1. Tl2SnSb2Te6 in P-3: r²SCAN+rVV10 compression modulus 26 GPa
2. FeGeF6 in P-1: r²SCAN+U crystallographic density Dx 4.13 g cm⁻³, signed distance to the hull of all other phases (positive above) -101 meV per atom
3. ClOF in Cc, #9: diffusion Monte Carlo on cohesion (with LDA's fixed nodes) DMC cohesive energy 1.75 eV/atom
4. Zn2Al2S5 in P3m1, #156: r²SCAN+rVV10 mean atomic volume 19.1 Å3/atom
5. ordered ZnTe0.75S0.25 in I-42m, #121: r²SCAN+rVV10 net spin moment 0.00 μB per atom
6. Nd3FeO6 in Cmc21, #36: r²SCAN+U fit to orders magnon band width W_mag (fit to spin configurations) 3 meV, paramagnetic Curie temperature θp by total-energy mapping of magnetic orders 18 K, Dsw (energy-mapping method) 7 meV Å²
7. Sr2Rh3Pb in R-3m: DFT (r2SCAN) net spin moment 0.00 μB per atom
8. NbRhBe in P-62m, #189: DFT (r2SCAN) enthalpy of formation -0.50 eV/atom
9. Gd3O3N in Cmcm: DFT (r2SCAN) crystallographic density Dx 8.58 g cm⁻³, signed distance to the hull of all other phases (positive above) 93 meV per atom, cohesive energy of the solid 6.70 eV/atom
10. P8Cl in C2/m: r²SCAN+rVV10 net spin moment 0.00 μB per atom
11. K2CaCuF6 in P4/mmm, #123: DFT (r2SCAN) (remark: the magnetic order is undecided) largest atomic magnetic moment 0.80 μB, μ0M 0.00 T, energy gain of the FM state over the most stable alternative spin configuration -1 meV per magnetic atom
12. calcium chloride iodide (CaICl) in C2/m, #12: hybrid DFT (HSE06) calculated electronic band gap 5.27 eV
13. CsNiCl3 in P63/mmc: r²SCAN+rVV10 compression modulus 23 GPa [lab value: bulk modulus 22 GPa (295 K, from ultrasonic elastic constants)]
14. Dy3ScS6 in R3, #146: hybrid DFT (HSE06) (remark: 4f levels left out) calculated electronic band gap 3.11 eV
15. ordered SmMg2.5Cd0.5Ni in C2/m, #12: DFT-PBEsol mean atomic volume 20.8 Å3/atom
16. Mn2TiO6 in C2/m, #12: r²SCAN+U largest atomic magnetic moment 2.66 μB, μ0M 0.00 T, energy gain of the FM state over the most stable alternative spin configuration -3 meV per magnetic atom
17. ordered CsHg0.5Cd0.5F3 in Fm-3m, #225, start: r²SCAN: GW (G0W0 from r²SCAN) calculated electronic band gap 4.87 eV
18. Th8UP in I4/mmm, #139: DFT (r2SCAN) largest atomic magnetic moment 2.20 μB, μ0M 0.12 T, Fermi-level spin polarization magnitude 5 %, energy gain of the FM state over the most stable alternative spin configuration 8 meV per magnetic atom
19. LuTaO4 in P21: DFT-PBE mean atomic volume 11.9 Å3/atom [lab value: LuTaO4 (P2/c): volume 11.92 Å³/atom (diffraction)]
20. boron oxyfluoride (BOF) in P63, #173: DFT (r2SCAN) mean atomic volume 10.3 Å3/atom
21. Na5LiO3 in Cmme, #67: DFT-PBE net spin moment 0.00 μB per atom
22. ordered BeSe0.5S0.5 in I-42d, #122: HSEsol calculated electronic band gap 3.52 eV
23. NaInSnSe4 in I-4, #82: r²SCAN+rVV10 crystallographic density Dx 4.43 g cm⁻³, signed distance to the hull of all other phases (positive above) 51 meV per atom, cohesive energy of the solid 3.30 eV/atom
24. Li3Pd2Tl in P-62m, #189: DFT (r2SCAN) crystallographic density Dx 7.74 g cm⁻³, signed distance to the hull of all other phases (positive above) 61 meV per atom, DOS at the Fermi level 0.34 per eV per atom
25. SrCaSiO4 in P21/c: hybrid DFT (HSE06) calculated electronic band gap 6.22 eV
26. Ra2SrMoO6 in I4/m, #87: DFT (r2SCAN) enthalpy of formation -2.82 eV/atom
27. lithium yttrium borohydride (LiY(BH4)4) in P-42m, #111: r²SCAN+rVV10 crystallographic density Dx 1.24 g cm⁻³, signed distance to the hull of all other phases (positive above) 15 meV per atom, cohesive energy of the solid 3.44 eV/atom
28. Sr6Lu17AgO32 in P1, #1: hybrid DFT (HSE06) net spin moment 0.00 μB per atom
29. CrVP2S6 in C2, #5, element: Cr: PBEsol+U+V (U and V by linear response) PBEsol+U+V band gap 2.13 eV
30. NaNi3TlS2 in R-3m, #166: r²SCAN+rVV10 mean atomic volume 17.5 Å3/atom
31. CaBe2N2 in I4/mcm, #140: hybrid DFT (HSE06) calculated direct band gap 3.83 eV
32. CaAgBi in P63mc, #186: DFT-PBE mean atomic volume 27.2 Å3/atom